SG4 gives TaNiB (Cmcm) a volume per atom of 11 Å³ per atom. PET-MAD-S 1.6 (machine-learned potential) gives YScPd₂ (P4/mmm) a volume per atom of 20 Å³ per atom. r²SCAN predicts that MgRuAs (P6̄2m) has a volume per atom of 16 Å³ per atom. PBEsol+U predicts that hexagonal strontium nickelate has a volume per atom of 11 Å³ per atom. PET-OMat-S (machine-learned potential) gives praseodymium chromate(V) (I4₁/amd) a volume per atom of 15 Å³ per atom. Measurements on PrCrO4 (I41/amd) find a volume of 14.45 Å³/atom (diffraction). r²SCAN predicts that Mg₈Au₃Sn₂ (Cmmm) has a volume per atom of 22 Å³ per atom. HSE06+D3 gives strontium iodide (R3̄m) a volume per atom of 47 Å³ per atom. Experimentally, SrI2 (Pbca) has a volume of 41.45 Å³/atom (diffraction). PBEsol gives YMnSiN (P4/nmm) a volume per atom of 14 Å³ per atom.